DFT results

CoRh2S4 (Fd-3m) was studied in PBEsol, where its mean atomic volume equals 15 Å³ per atom.
Within HSE06, Pb$_{2}$Zn$_{2}$SSe$_{3}$ (P3m1, trigonal) is found to have a computed min. direct gap of 2.017 eV and a m$_{h}$* (harmonic average over directions) of 0.492 m₀.
HgZn$_{7}$S$_{7}$Se (P3m1, trigonal) was studied in B3PW91, where its computed band gap equals 1.5 eV.
Within r2SCAN, Co$_{3}$Ga (Fm-3m, cubic) is found to have a density of states N(E) averaged over approximately E$_{F}$ ± 0.2 eV of 0.819 states/eV per atom, a mean magnitude of the group velocity on the Fermi surface of 3.279 10⁵ m/s, a spin polarization near the Fermi level of -63.21 % and a maximum local spin moment of 2.063 Bohr magnetons.
Within DD-r²SCANH, C$_{16}$H$_{10}$ZnN$_{4}$S$_{4}$ (C2, monoclinic) ((010)-plane biaxial strain: +2%) is found to have a computed band gap of 4.8 eV.
Within MACE-MPA-0 (machine-learned potential), Cu$_{2}$ZnPbS$_{4}$ (Ama2, orthorhombic) is found to have a G$_{VRH}$ of 17.91 GPa, an E$_{Hill}$ of 48.75 GPa, a Poisson's ratio (Hill) of 0.361, a polycrystalline longitudinal sound velocity of 3.986 km s⁻¹, a polycrystalline transverse sound velocity of 1.861 km s⁻¹ and a Debye temperature from elastic constants of 225.4 K.
RhSn$_{2}$ (I4/mcm, tetragonal) ((001)-plane biaxial strain: +2%) was studied in PBEsol, where its mean atomic volume equals 20 Å³ per atom. As measured, unstrained RhSn2 (I4/mcm) has a volume of 19.37 Å³/atom (diffraction).
Within PBEsol+U, Ca2Au4AgSn3 (P-4m2) is found to have a density of states N(E) averaged over approximately E$_{F}$ ± 0.2 eV of 0.445 states/eV per atom.
Ti$_{2}$TaC (P6$_{3}$/mmc, hexagonal) (pressurized to 15 GPa) was studied in PET-MAD-S 1.6 (machine-learned potential), where its mean atomic volume equals 13 Å³ per atom.
CdHg$_{3}$STe$_{3}$ (Amm2, orthorhombic) was studied in PBEsol (remark: without LO-TO splitting), where its highest Γ-point phonon frequency equals 224 cm⁻¹.
Os2Ir (C2/m) was studied in PBEsol, where its mass density equals 22.72 g/cc, its nearest-neighbor distance averaged over all atoms equals 2.673 Å, its length of lattice vector a equals 8.959 Å, its b equals 2.699 Å, its c equals 7.653 Å and its β (conventional cell) equals 115.2 degrees.
PtVMoS6 (Cm) (at 1 GPa) was studied in r²SCAN+rVV10, where its length of lattice vector a equals 12.20 Å, its b equals 3.313 Å, its c equals 7.987 Å, its mass density equals 5.658 g/cc, its nearest-neighbor distance averaged over all atoms equals 2.352 Å and its smallest first-neighbour distance of sulfur equals 2.311 Å.
Within TASK, alpha-Ta2C (P-3m1) (remark: doubtful) is found to have a mean magnitude of the group velocity on the Fermi surface of 4.996 10⁵ m/s.
TiMo$_{5}$ (P-3m1, trigonal) was studied in HSE12s, where its density of states N(E) averaged over approximately E$_{F}$ ± 0.2 eV equals 0.478 states/eV per atom.
LuBiO2 (R-3m) was studied in SevenNet-l3i5 (machine-learned potential) (remark: without LO-TO splitting), where its highest Γ-point phonon frequency equals 573 cm⁻¹.
Within mBJ, RbYbSe$_{2}$ (R-3m, rhombohedral) ((0001)-plane biaxial strain: +0.5%) (remark: 4f levels left out) is found to have a computed band gap of 3.1 eV.